Calculated properties

Formula  Space group  System  Theory  Remark  Result  measured
nickel oxide  Fm-3m  double counting: fixed, kelvin: 600  PBEsol+DMFT at 600 K with a fixed double counting, paramagnetic  -  paramagnet's largest lasting local moment along one axis by DMFT 1.80 μB; largest instantaneous local moment along one axis by DMFT 1.84 μB  -
Pd<sub>19</sub>Ni<sub>2</sub>Sr<sub>9</sub>  P-3m1  -  r²SCAN  -  formation energy -0.6 eV per atom  -
Mo<sub>5</sub>Y  P2<sub>1</sub>/m  -  r²SCAN  -  formation energy 0.1 eV per atom  -
MoGd<sub>2</sub>O<sub>5</sub>  C2/m  -  r²SCAN  the magnetic order is undecided  magnetic moment 0.0 μB per atom  -
Mo13Si2  Pnnm  no spin  r²SCAN  -  volume 15 Å³ per atom  -
LiReO4  I-43m  -  r²SCAN  -  density 2.34 g/cm³; energy above competing phases 28 meV/atom; cohesive energy 5.38 eV/atom  LiReO4 (P-1): density 4.81 g/cm³
Mn<sub>3</sub>Bi<sub>2</sub>O<sub>9</sub>  I23  -  a Pourbaix diagram (r2SCAN+U, with tabulated energies of ions and oxides)  -  largest share of its atoms other than O and H that dissolve or leave as gas at pH 14 from 0.6 to 1.5 V 60 %; volume of the solids with oxygen that it turns into where it is least stable at pH 14 from 0.6 to 1.5 V, over its own 0.50; largest driving force to decompose in water at pH 14 from 0.6 to 1.5 V 0.26 eV per atom  -
germanium disulfide  Ibam  (110) slab  r²SCAN  -  ionization energy 6.7 eV  -